Simulation summary

InSb2Se3 (#164), neutral interstitial antimony, 48-atom supercell
functional: LDA
calculated ε(lowest unoccupied) − ε(highest occupied): 0.000 eV

hexagonal ZrO (#189), platinum substitutional on zirconium (3-fold site), 11.1% Pt substitution
functional: r2SCAN
average DOS within approximately ±0.4 eV of the Fermi level: 0.209 states/eV per atom

VNiP (P-62m), Ag substituting for Ni, 1 in 9
functional: PBEsol
remark: doubtful: the average over energy may be far from the value at the Fermi level itself, and can even change the other way
average DOS within approximately ±0.4 eV of the Fermi level: 0.927 states/eV per atom

InSnI3 (R-3)
functional: r2SCAN
hole effective mass mh* harmonically averaged over directions: 0.378 m_e

CsIO3 (#31)
functional: SOGGA
formation energy per atom: -1.11 eV atom⁻¹
expt.: CsIO3 (phase not stated): formation enthalpy = -525.9 kJ/mol, or -1.09 eV/atom (298 K)

IrCo2NiGa4 (#166), (11-20) facet, t_film = 8.2 Å
functional: PBEsol
γ_surf: 1.41 J m-2

HfZr2Se3Te3 (#8)
functional: LDA
average DOS within approximately ±0.2 eV of the Fermi level: 0.205 states/eV per atom

MgTe (Fm-3m)
functional: HSE06
volume per atom: 26.0 Å3/atom
expt.: MgTe (P63mc): volume = 32.42 Å³/atom (diffraction)

As7P (#1)
functional: r²SCAN+D3(BJ)
As–neighbour distance averaged over the 3 closest atoms: 2.452 Å

MnFeB2 (Pmc21)
functional: PET-OMat-S (machine-learned potential)
volume per atom: 8.2 Å3/atom

Zr2Pd3NiAl2 (#156), (11-20) facet, t_film = 10.5 Å
functional: PBEsol
work function φ: 4.39 eV

In5Ga3P4As4 (#8)
functional: GW (G0W0 from r²SCAN)
calculated width of the largest electronic gap close to EF: 1.091 eV
calculated ε(lowest unoccupied) − ε(highest occupied): 1.091 eV

HfNbO4 (#113), neutral vacant niobium site, 24-atom supercell
functional: WC
remark: doubtful: a missing or small moment may come from starting with too little spin, or none
average DOS within approximately ±0.4 eV of the Fermi level: 0.361 states/eV per atom

alpha′-AlH3, neutral vacant hydrogen site (site 4 of 4), 72-atom host supercell, Al-rich regime
functional: PET-OMat-S (machine-learned potential)
energy of formation: 0.87 eV

SnSe, (110) film, about 8 Å thick, with S for the outermost Se
functional: HSE03
calculated Eg^dir: 1.096 eV

HfV2MoO6 (#146)
functional: PBEsol
net magnetic moment μ: 0.20 μB/atom